{"compound": "trigonal hafnium molybdate", "space_group": "P3̄m1", "system": "(0001) biaxial strain, ε = -2.4%", "method": "HSE06+D3", "average volume per atom [Å^3/atom]": 16}
{"compound": "tetragonal LaGa₆", "space_group": "P4/mmm", "method": "PET-MAD-S 1.6 (machine-learned potential)", "average volume per atom [Å^3/atom]": 20}
{"compound": "cubic Rb₂LuAgCl₆", "space_group": "Fm3̄m", "method": "CHGNet 0.3.0 (machine-learned potential)", "average volume per atom [Å^3/atom]": 30}
{"compound": "CsK2TlCl4", "space_group": "P2/m", "system": "+2.4% biaxial strain in the (001) plane", "method": "HSE06", "average volume per atom [Å^3/atom]": 36}
{"compound": "zinc-blende indium antimonide", "space_group": "F4̄3m", "method": "r²SCAN", "average volume per atom [Å^3/atom]": 35, "expt.": "volume = 33.85 Å³/atom (diffraction)"}
{"compound": "rhombohedral BeZnSe₂", "space_group": "R3m", "system": "ε_[0001] = +2%, uniaxial", "method": "r²SCAN", "average volume per atom [Å^3/atom]": 20}
{"compound": "Cu2Ga2Se3S", "space_group": "C2", "method": "LDA", "average volume per atom [Å^3/atom]": 21}
{"compound": "monoclinic ZnAgGaTe₃", "space_group": "Cm", "method": "LDA", "average volume per atom [Å^3/atom]": 29}
{"compound": "chalcopyrite copper gallium sulfide", "method": "r2SCAN+rVV10+SOC", "average volume per atom [Å^3/atom]": 18, "expt.": "volume = 18.75 Å³/atom (diffraction)"}
{"compound": "orthorhombic BeZn₂S₃", "space_group": "Imm2", "method": "PET-OMAD-S (machine-learned potential)", "average volume per atom [Å^3/atom]": 17}
{"compound": "orthorhombic tungsten diphosphide", "system": "(001) biaxial strain, ε = -1%", "method": "HSE06", "average volume per atom [Å^3/atom]": 14, "expt.": "unstrained WP2 (Cmc21): volume = 14.64 Å³/atom (diffraction)"}
{"compound": "rhombohedral PbSnSSe", "space_group": "R3m", "system": "at 2 gigapascals", "method": "r2SCAN+SOC", "average volume per atom [Å^3/atom]": 26}
{"compound": "tetragonal RhPt₂Mg₃", "space_group": "P4/mmm", "method": "optB88-vdW", "average volume per atom [Å^3/atom]": 16}
{"compound": "rhombohedral NaScPb₂O₆", "space_group": "R3", "system": "(101̄0) biaxial strain, ε = +1%", "method": "PBEsol", "average volume per atom [Å^3/atom]": 13}
{"compound": "hexagonal RbAgTe", "space_group": "P6̄m2", "method": "PET-MAD-S 1.6 (machine-learned potential)", "average volume per atom [Å^3/atom]": 35}
{"compound": "tetragonal NaInSnO₄", "space_group": "I4̄", "method": "PBEsol", "average volume per atom [Å^3/atom]": 18}
{"compound": "tetragonal Pb₂GaNbO₆", "space_group": "P4/mmm", "method": "PBEsol", "average volume per atom [Å^3/atom]": 13}
{"compound": "rhombohedral Mo₂Cr₃Fe", "space_group": "R3̄m", "system": "ε_[112̄0] = -1.5%, uniaxial", "method": "OFR2", "average volume per atom [Å^3/atom]": 12}
{"compound": "trigonal SrLaZn₂Si₂", "space_group": "P3̄m1", "method": "MACE-MPA-0 (machine-learned potential)", "average volume per atom [Å^3/atom]": 23}
{"compound": "Mg2Cd2ZnSe5", "space_group": "Imm2", "method": "PBEsol", "average volume per atom [Å^3/atom]": 26}
{"compound": "monoclinic Sr₂CrNbO₆", "space_group": "C2/m", "system": "ε_[010] = +3%, uniaxial", "method": "HSE06", "remark": "not the ground state", "average volume per atom [Å^3/atom]": 12}
{"compound": "cubic ZrAuAl", "space_group": "F4̄3m", "method": "PET-OMAD-S (machine-learned potential)", "average volume per atom [Å^3/atom]": 20}
{"compound": "trigonal Sc₂GeSb₂Te₇", "space_group": "P3̄m1", "system": "(0001) biaxial strain, ε = +2%", "method": "rVV10", "average volume per atom [Å^3/atom]": 33}
{"compound": "TiW3N4", "space_group": "P-6m2", "method": "r²SCAN", "average volume per atom [Å^3/atom]": 10}
{"compound": "Hf2CrMn3", "space_group": "R-3m", "method": "PBEsol", "average volume per atom [Å^3/atom]": 14}
{"compound": "hexagonal Zr₂NbB₆", "space_group": "P6/mmm", "method": "r²SCAN", "average volume per atom [Å^3/atom]": 10}
{"compound": "rhombohedral B₂AsSb", "space_group": "R3m", "method": "PET-MAD-S 1.6 (machine-learned potential)", "average volume per atom [Å^3/atom]": 16}
{"compound": "hexagonal Rb₂Ag₂SeTe", "space_group": "P6̄m2", "system": "(101̄0) biaxial strain, ε = -1%", "method": "r2SCAN+SOC", "average volume per atom [Å^3/atom]": 32}
{"compound": "monoclinic Ca₂Ga₃Ge", "space_group": "Cm", "method": "PET-OMAD-S (machine-learned potential)", "average volume per atom [Å^3/atom]": 21}
{"compound": "cubic MgCd₃O₄", "space_group": "P4̄3m", "system": "ε_[110] = -1.5%, uniaxial", "method": "HSE06", "average volume per atom [Å^3/atom]": 15}
{"compound": "Cd3Zn3S2Te4", "space_group": "Cm", "system": "+1.5% biaxial strain in the (001) plane", "method": "PET-OMAD-S (machine-learned potential)", "average volume per atom [Å^3/atom]": 28}
{"compound": "rhombohedral GaAlO₃", "space_group": "R32", "method": "PBEsol", "average volume per atom [Å^3/atom]": 9}